Computed values

MnNiTe2 in R-3m; DFT (PBEsol); magnetization M 0.82 μB/atom
SmSbTe in P4/nmm, +1% (110) biaxial strain; DFT (PBE); magnetization M 1.80 μB/atom
CsMoF3 in Pm-3m; DFT (PBE); magnetization M 0.80 μB/atom
KLiMn3Se6 in C2, at 12 GPa; AM05; magnetization M 0.09 μB/atom
manganese disulphide in Pa-3, magnetic moments reversed on every other (001) plane; DFT (LDA); magnetization M 0.00 μB/atom
L10 FeNi; DFT (PBEsol); magnetization M 1.60 μB/atom; vs observed: Fe0.5Ni0.5 (alloy, Fm-3m): saturation moment per atom 1.65 μB (magnetisation)
Co2InNi in Cmmm, in the Co2PdNi lattice; revTPSS; magnetization M 0.75 μB/atom
double perovskite Ba2CoMoO6; DFT (PBEsol); magnetization M 0.30 μB/atom
SrFe2ZrO6 in P4/mmm; DFT (r2SCAN); magnetization M 0.51 μB/atom
YCo5 in P6/mmm, +2.25% (0001) biaxial strain; DFT (PBEsol); magnetization M 1.22 μB/atom; vs observed: unstrained YCo5 (CaCu5 type, P6/mmm): saturation moment per atom 1.37 μB (1.4 K)
ScMn6Sn6 in P6/mmm, magnetic moments reversed on every other (10-11) plane; DFT (PBEsol); magnetization M 0.00 μB/atom
WTi2VO8 in C2/m, +1% biaxial strain in the (010) plane; PW91; magnetization M 0.22 μB/atom
ScCr4P2 in P42/mnm; DFT (PBE); magnetization M 0.00 μB/atom
Ni2Ti2N3F3 in R3; DFT (PBEsol); magnetization M 0.00 μB/atom
Ni3Fe in Pmmn, +4.5% shear strain between [100] and [001]; PW91; magnetization M 1.13 μB/atom; vs observed: unstrained Ni3Fe (Pm-3m): saturation moment per atom 1.183 μB (magnetic induction)
CoNiZnSn in P4mm; DFT (LDA); magnetization M 0.14 μB/atom
VHI in P63/mmc; DFT (PBEsol); magnetization M 1.00 μB/atom
BaGd in Pm-3m, +2% (001) biaxial strain; DFT (LDA); magnetization M 3.79 μB/atom
TiFeO4 in C222, -0.75% [110] uniaxial strain; DFT (PBEsol); magnetization M 0.00 μB/atom
spinel GeFe2O4, P = 12 GPa; DFT (PBE); magnetization M 1.14 μB/atom
Ni4N in Pm-3m; DFT (PBEsol); magnetization M 0.28 μB/atom
Rb3VF8 in P63mc; DFT (r2SCAN); magnetization M 0.00 μB/atom
W3VS7Se in P3m1; DFT (PBEsol); magnetization M 0.06 μB/atom
HfCo4Al8 in I4/mmm; DFT (PBE); magnetization M 0.00 μB/atom